Simulation summary

In the lab, CsK2Sb (cubic, AlCu2Mn type, Fm-3m) shows a band gap of 1.0 eV (p-type).
Task: estimate the GW (G0W0@PBE) result for cubic caesium potassium antimonide (pressurized to 6 GPa).
Answer: calculated band gap 2.3 eV

Measurements on BN (zincblende, F-43m) at ambient pressure find a band gap of 6.4 eV (300 K).
Task: estimate the RPBE result for BN (space group F-43m) (at 2 GPa).
Answer: calculated band gap 4.6 eV

Experiment gives unstrained ZnO (zinc blende, F-43m) a band gap of 3.27 eV.
Task: estimate the PBEsol result for zinc-blende ZnO (+3% (111) biaxial strain).
Answer: calculated band gap 0.5 eV

Experimentally, CdIn2S4 (Fd-3m) has a band gap of 2.28 eV (300 K, indirect, absorption).
Task: estimate the HSE06@PBE result for CdIn2S4 (space group Fd-3m).
Answer: calculated band gap 2.2 eV

Experiment gives BP (F-43m) a band gap of 2.0 eV (300 K).
Q: What does GW (G0W0@PBEsol) give for cubic boron monophosphide?
A: The calculated band gap is 1.9 eV.

Q: What does GW (G0W0@PBE) give for zinc silicon nitride (space group R3m)?
A: The calculated band gap is 2.0 eV.

Q: What does PBEsol give for LaAuGe (space group P63mc)?
A: The calculated band gap is 0.0 eV.

In the lab, unstrained NaO2Rh (R-3m) shows a band gap of 1.8 eV (298 K, UV-vis diffuse reflectance).
Task: estimate the HSE06@PBE result for O3-NaO2Rh (-3% (0001) biaxial strain).
Answer: calculated band gap 3.2 eV